Simulation summary

| crystal | symmetry | system | experiment | method | E_form [eV/atom] |
|---|---|---|---|---|---|
| Ni2Co2SeS7 | P1 | - | - | r²SCAN | -0.41 |
| LaFeCoP2 | I-4m2, No. 119 | - | - | PBEsol | -1.10 |
| Mn4RhIr | P4/mmm, No. 123 | - | - | r²SCAN | -0.39 |
| Y3Rh2Ge | C2/c, No. 15 | - | - | r²SCAN | -0.87 |
| ScBrCl | P63mc | - | - | r²SCAN+rVV10 | -2.03 |
| LaCu5Si | C2/m, No. 12 | - | - | r²SCAN | -0.23 |
| Mn4GeSe2 | C2/m, No. 12 | - | - | r²SCAN | -0.46 |
| SrAgNbO4 | Cccm, No. 66 | - | - | r²SCAN | -2.50 |
| AlN | P63/mmc | - | AlN (P63mc): formation enthalpy = -76.1 kcal/mol (298 K, dissociation pressure) | r²SCAN | -1.29 |
| MnNH·NH3 | P21/c, No. 14 | - | - | r²SCAN+rVV10 | -0.38 |
| AgRuTaO5 | P21/c, No. 14 | - | - | r²SCAN | -1.79 |
| NaHg4SbTe3 | R3, No. 146 | - | - | r²SCAN+rVV10 | -0.25 |
| α-SnO | P4/nmm | no spin | SnO (P4/nmm): formation enthalpy = -67.7 kcal/mol, or -1.47 eV/atom (291 K) | r²SCAN+rVV10 | -1.43 |
| Sr2RuNbO6 | P21/c, No. 14 | - | - | r²SCAN | -2.69 |
| TiO2 | P42/nnm | - | TiO2 (P42/mnm): formation enthalpy = -943.9 kJ/mol (298 K, CODATA review of thermochemical data) | r²SCAN | -3.01 |
| LaHfO2(AsO4) | P2/c, No. 13 | - | - | r²SCAN+rVV10 | -3.04 |
| Rh3Sn | I4/mmm, No. 139 | - | - | r²SCAN | -0.29 |
| MnZrSe3 | R3c, No. 161 | - | - | r²SCAN+rVV10 | -1.23 |
| MnCo2P | Fm-3m, No. 225 | - | - | r²SCAN | -0.33 |
| CaAuSb | P63mc, No. 186 | - | - | r²SCAN+rVV10 | -0.91 |
| RuAu3P3 | Pmn21, No. 31 | - | - | r²SCAN+rVV10 | -0.16 |
| Hg2Te | P3121 | - | - | r²SCAN+rVV10 | -0.04 |
| Nb2V4InSn | P4/mmm, No. 123 | - | - | PBEsol | 0.01 |
| Sc3Ni5Cu7Cd3 | P3m1 | - | - | r²SCAN | -0.28 |
| Zn3InGaN4 | R3m, No. 160 | - | - | r²SCAN | -0.09 |
| Mo2Sb3P2 | P1, No. 1 | - | - | r²SCAN+rVV10 | -0.37 |
| Ac2MoO5 | Pnma, No. 62 | - | - | r²SCAN | -3.05 |
| LaBiO2 | P63/mmc, No. 194 | NSP calculation | - | r²SCAN+rVV10 | -2.48 |
| MnAlSi2 | Pmma, No. 51 | - | - | r²SCAN | -0.06 |
| Li5CoO4 | Aea2, No. 41 | - | - | r²SCAN+U | -1.85 |
| Pt3P7 | P21/c | - | - | r²SCAN+rVV10 | -0.68 |
| ScAgSn | F-43m, No. 216 | NSP calculation | - | r²SCAN | -0.48 |